Computed values

formula & space group & system & method & remark & result & observed \\
\hline
La6Co2Pd & - & (11-20) film, about 14 Å thick ({10-10} on the underlying hexagonal axes), with Y for the outermost La & HSEsol & - & density of states within about 0.2 eV of the Fermi energy 0.845 states/eV per atom & - \\
tetragonal AgAl$_5$Ni$_4$ & P4/mmm & (110) surface plane, slab thickness = 6.1 Å & r2SCAN+rVV10 & - & density of states within about 0.2 eV of the Fermi energy 0.438 states/eV per atom & - \\
cubic MgSSc$_3$ & Pm$\bar{3}$m & - & LDA & - & formation energy per atom -0.80 eV atom⁻¹ & - \\
cubic NbRu$_2$Zr & Fm$\bar{3}$m & Zr$_{Ru}^{×}$ defect, 32 atoms per supercell & BEEF-vdW & - & density of states within about 0.4 eV of the Fermi energy 0.816 states/eV per atom & - \\
Eu2SiS4 & P21/m & - & PBEsol & - & lattice parameter along the a axis 6.445 Å; b 6.428 Å; unit cell dimension c 7.900 Å & a = 6.51, b = 6.59, c = 8.22 Å (powder X-ray diffraction, on the paper's own axes) \\
tetragonal TiVZn$_4$ & P4/mmm & - & MACE-MPA-0 (machine-learned potential) & without LO-TO splitting & maximum zone-center phonon frequency (no LO-TO splitting) 218 cm^-1 & - \\
cubic Ni$_3$W & Pm$\bar{3}$m & - & PBEsol & - & atomic volume 11.7 Å^3/atom & - \\
GaRh$_3$ & - & thin (111)-oriented layer, t ≈ 13 Å, outermost Ga atoms replaced with In & HSE06 & - & density of states within about 0.2 eV of the Fermi energy 0.648 states/eV per atom & - \\